Computed values

Calculations on TaGe in No. 216 with DFT-PBEsol yield a volume of 24.6 Å³/atom.
With PET-OMat-S (machine-learned potential), we obtain for ordered In0.75Ga0.25N in No. 156 (biaxially strained by +1% in the (0001) plane) a volume of 15.2 Å³/atom.
In experiments on unstrained LiO (P63/mmc), the volume is 8.37 Å³/atom (diffraction). With DFT-r2SCAN, we obtain for hexagonal dilithium peroxide (biaxially strained by +0.75% in the (0001) plane) a volume of 8.3 Å³/atom.
Calculations on CoPdSbAs in No. 25 with DFT-PBEsol yield a volume of 16.7 Å³/atom.
Calculations on WMoS2Se2 in No. 6 (biaxially strained by -1.5% in the (001) plane) with PBE+D3(BJ) yield a volume of 18.0 Å³/atom.
With DFT-PBEsol, we obtain for lead zirconate titanate 50/50 in No. 99 (biaxially strained by -1.5% in the (001) plane) a volume of 13.5 Å³/atom.
Experimentally, unstrained HfO2 (P21/c) has a volume of 11.53 Å³/atom (diffraction). Calculations on rutile HfO2 in P42/mnm (-3% biaxial strain in the (001) plane) with DFT-PBE yield a volume of 12.3 Å³/atom.
Calculations on Hf2ZrTiO8 in P-4m2 with DFT (LDA) yield a volume of 13.0 Å³/atom.
As measured, unstrained InN (P63mc) has a volume of 15.39 Å³/atom (diffraction). Calculations on wurtzite InN in P63mc (+1.5% biaxial strain in the (10-10) plane) with DFT-PBE yield a volume of 16.3 Å³/atom.
Calculations on CaSrSn2Se6 in Imm2 with DFT-PBEsol yield a volume of 27.5 Å³/atom.
With PBE+D3(BJ), we obtain for Bi2Sb4Se2Te7 in No. 8 (biaxially strained by +1.5% in the (100) plane) a volume of 31.8 Å³/atom.
With DFT (LDA), we obtain for ZrIr4In in No. 216 a volume of 16.2 Å³/atom.